Calculations on Sn4Se4Br (P-3m1) with r2SCAN+rVV10 yield a calculated density of 5.70 g/cm³, an energy relative to competing phases of 68 meV atom⁻¹, a cohesive energy per atom of 3.37 eV per atom and a DOS at the Fermi level of 0.30 per eV per atom.
Calculations on Tm2SnTe (I41/amd) with r2SCAN+rVV10 (remark: 4f moments left out) yield a net magnetic moment μ of 0.0 Bohr magnetons per atom.
Calculations on potassium copper iodide (K5CuI4) (I4/mmm) with r2SCAN+rVV10 yield a calculated density of 3.02 g/cm³, an energy relative to competing phases of 150 meV atom⁻¹ and a cohesive energy per atom of 2.66 eV per atom.
Calculations on Ba4CaMn2MoO12 (R3m) with r2SCAN+U yield a formation energy from the elements of -2.7 eV per atom.
Calculations on Y6C3Te2 (C2/m) with rev-vdW-DF2 yield a calculated density of 5.38 g/cm³.
Calculations on CdIn2Se4 (I-42m) with strained cells' levels (r2SCAN, without spin-orbit coupling) yield an electron deformation potential of 2.5 eV.
Calculations on the La-Pt-Cu compound La2PtCu3 (Fmmm) with DFT-r2SCAN yield a volume of 21 Å³ per atom.
With Boltzmann equation in r2SCAN, we obtain for lithium gallium sulfide (LiGaS2) (Pna2_1) a proportion of κL due to wave-like phonon tunnelling at 300 K (Boltzmann equation, r2SCAN) of 1.24 %, a max-to-min anisotropy ratio of the phonon thermal conductivity at 300 K from r²SCAN BTE calculations of 1.26, a minimum principal component of κph(300 K) from the BTE at the r²SCAN level of 10.71 W/m·K, an average relative linewidth ⟨Γ/ω⟩ at 300 K from the r2SCAN phonon Boltzmann equation of 0.88 % and an average κL (r2SCAN, 300 K) of 12.0 W/m·K. Experimentally, it has a thermal conductivity of 9.108 W/(m K) (along b, 296.7 K, laser flash).
With DFT-r2SCAN, we obtain for the Ni-Cu-Zn compound NiCu2Zn (P4/mmm) a λep⟨(ħω)²⟩ in r²SCAN, including any correction for spin–orbit coupling of 47 meV² and a logarithmic average phonon frequency ω_log of 18.0 meV.
With the Boltzmann equation for a metal (on r2SCAN's electron-phonon coupling, with PBEsol's spin-orbit correction), we obtain for hafnium molybdenum silicide (HfMoSi) (Pnma) an electron mean free path at 300 K of 6.4 nm, a resistivity due to electron-phonon scattering at 300 K of 41.02 μΩ cm, a 300 K resistivity of 8-nm-wide square nanowires from r2SCAN, corrected for spin-orbit interaction where applicable of 61.7 μΩ cm, a Drude relaxation time at 300 K (r2SCAN, with any spin-orbit correction) of 14.6 fs, a r2SCAN electrical resistivity anisotropy ratio (max/min, including any SOC correction) of 1.28 and a minimum over directions of the phonon-limited resistivity ρ at 300 K (r2SCAN, with SOC correction if any) of 37.33 μΩ cm.
With DFT-r2SCAN, we obtain for AcPtAl3 (I4mm) a formation energy from the elements of -0.9 eV per atom.
Calculations on the (210) surface of Sr6HfO8 (Fm-3m) with DFT-r2SCAN yield a specific surface energy of 1.1 J/m^2.
Calculations on FeF3 (Fd-3m) with Boltzmann equation in r2SCAN+U (remark: without scattering by spins) yield a ratio of maximum to minimum directional lattice thermal conductivity at 300 K from the Boltzmann transport equation with r2SCAN+U of 1.00, a r2SCAN+U BTE phonon thermal conductivity κph in the direction of poorest heat conduction at 300 K of 5.02 W/m·K and an isotropically averaged lattice contribution to the thermal conductivity at 300 K (DFT+U, r2SCAN functional) of 5.02 W/m·K.
Calculations on SrMg3SiN4 (I4_1/a) with r2SCANh yield an εs of 16.
Calculations on La2Ru2Si2C (C2/m) (gap: HSE06) with Meep, on PBEsol yield a reticle-induced offset in best focus between two pitches of 6.9 nm and a contrast for dense lines and spaces on the mask of 95.0 %.
Calculations on CdAs2 (I4122) with Boltzmann equation in r2SCAN+rVV10 yield a proportion of κL due to wave-like phonon tunnelling at 300 K (Boltzmann equation, r2SCAN) of 2.53 %, a κ_lat anisotropy (most conductive over least conductive direction) at T = 300 K in r2SCAN with a dispersion correction of 2, a smallest principal value of the lattice thermal conductivity tensor at 300 K from r²SCAN with van der Waals interactions of 2.73 W/m·K, a r2SCAN+vdW average phonon linewidth-to-frequency ratio at 300 K of 1.8 % and an average lattice thermal conductivity at 300 K from the Boltzmann transport equation with r2SCAN of 3.64 W/m·K.
With Boltzmann equation in r2SCAN, with Y's mass set to 45, we obtain for YVO4 (I41/amd) (temperature: 300, mass of: Y, mass: 45.0) an average lattice thermal conductivity at 300 K (BTE, r2SCAN) with the atomic mass of one element changed of 11.48 W/m·K, a largest principal value of the r2SCAN BTE lattice thermal conductivity tensor at 300 K with the mass of one element artificially altered of 14.65 W/m·K, a smallest principal component of the lattice thermal conductivity tensor at 300 K from the Boltzmann transport equation with r²SCAN and a modified mass for one element of 9.90 W/m·K, a lattice thermal conductivity anisotropy κ_max/κ_min at 300 K with one element's mass changed (BTE, r2SCAN) of 1.48, an isotopically pure average lattice thermal conductivity at 300 K (r2SCAN, BTE, one element's mass changed) of 11.50 W/m·K and an average frequency-normalised phonon broadening at 300 K from Boltzmann transport in r2SCAN with a modified mass for one element of 1.62 %.
With AMSET without the carriers' screening of phonons (r2SCAN's bands fitted to HSE06's, with spin-orbit coupling), we obtain for strontium tin selenide (SrSn3Se4) (Pm) a relative contribution of polar optical phonons to hole scattering in the pure crystal at 600 K of 95 %, a ratio of the maximum p-type power factor along the best axis to the worst-axis power factor at the same carrier concentration (AMSET, 600 K) of 14.4, a maximum p-type power factor along the best axis at 600 K from AMSET of 8.8 μW/(cm K²), an AMSET-predicted p-type electrical conductivity at a carrier density of 10¹⁹ cm⁻³ and T = 600 K of 51 S/cm and a hole mobility at p = 10¹⁹ cm⁻³ and 600 K (AMSET) of 32 cm²/Vs.
With r2SCAN+rVV10, we obtain for kotulskite (PdTe) a plasma energy along the a direction of 5.08 eV, an unscreened plasma frequency along b of 5.08 eV, a Drude plasma frequency for E ∥ c of 6.46 eV and an ωp (maximum over directions) of 6.46 eV.
With DFT-r2SCAN, we obtain for Ni3PtSi4 (P21/m) a net magnetic moment μ of 0.0 Bohr magnetons per atom.
Calculations on 2H-AgFeO2 (P63/mmc) with r2SCAN+U yield a volume of 12 Å³ per atom. In the lab, AgFeO2 (R-3m) shows a volume of 12.39 Å³/atom (diffraction).
With r2SCAN+rVV10, we obtain for the (101) surface of CdBe4Te5 (I-4m2) (remark: may be polar) a specific surface energy of 0.6 J/m^2.
With DFT-r2SCAN, we obtain for the (010) surface plane of Mn-Al compound Mn5Al (Cmmm) a specific surface energy of 1.9 J/m^2.
Calculations on the Y-Fe-Al compound Y2FeAl3 (R-3m) with DFT-r2SCAN yield a maximum local magnetic moment of 2.82 μB, a μ_0M_s of 0.26 T, a magnitude of the spin polarisation P at the Fermi energy of 3 % and an energy gain of the FM state over the most stable alternative spin configuration of 4 meV per magnetic atom.
Calculations on strontium samarium cobalt oxide (SrSmCoO4) (I4mm) with r2SCANh (remark: 4f levels left out) yield a computed minimum direct band gap of 2.47 eV and a computed electronic band gap Eg with SOC included of 2.08 eV.
With DFT-HSE06, we obtain for lead aluminum sulfide (PbAl2S4) (I422) a computed minimum direct band gap of 3.22 eV.
Calculations on a C49 ZrSi2(021) slab with DFT-r2SCAN yield a specific surface energy of 1.4 J/m^2.
With r2SCAN+U, we obtain for palladium vanadium oxide (PdV2O6) (C2/c) a calculated density of 4.03 g/cm³ and an energy relative to competing phases of 24 meV atom⁻¹.
Calculations on chalcopyrite ZnSiAs2 with Boltzmann equation in r2SCAN+rVV10 yield a proportion of κL due to wave-like phonon tunnelling at 300 K (Boltzmann equation, r2SCAN) of 0.71 %, a max-to-min anisotropy ratio of the phonon thermal conductivity at 300 K from r²SCAN BTE calculations of 1.12, a minimum principal component of κph(300 K) from the BTE at the r²SCAN level of 21.09 W/m·K, a r2SCAN+vdW average phonon linewidth-to-frequency ratio at 300 K of 0.4 % and an average lattice thermal conductivity at 300 K from the Boltzmann transport equation with r2SCAN of 22.75 W/m·K. As measured, it has a thermal conductivity of 14 W/(m K) (300 K).
Calculations on pseudowollastonite-type SrGeO3 (C2/c) with r2SCAN with independent particles and HSE06's gap, at 589 nm yield a double refraction at 589 nm (if that is longer than the direct-gap wavelength) of 0.076 and a refractive index n at 589 nm (below the direct band gap) of 1.70.
With DFT-r2SCAN, we obtain for tantalum cobalt boride (TaCo2B3) (Pnma) a spectral width of the hyperbolic region of 0.00 eV, a chroma of 4, a L* value of 77, an a* (CIE 1976 L*a*b*) of 1, a b* of 4 and a plasma energy (minimum over polarisation directions) of 2.34 eV.
With the Bethe-Salpeter equation for an X-ray absorption spectrum (on r2SCAN's bands), we obtain for HfSiO4 (I4_1/amd) an O K-edge XANES first-peak cross section (BSE) of 1.62 Mb.